At the DFT (PBEsol) level, pyrite-type PtSb2 shows a volumetric mass density of 10.81 g cm⁻³, a mean distance to the closest neighbouring atom of 2.676 Å, a unit-cell edge length a of 6.459 Å and a mean distance d_avg of the 6 nearest atoms from the Pt site of 2.676 Å. Experimentally, it has a density of 10.964 g/cm³ (300 K) and a = 6.44 Å. At the r2SCAN meta-GGA level, RuCuNb2 [P4/mmm] shows a Debye temperature (elastic) of 306.0 K.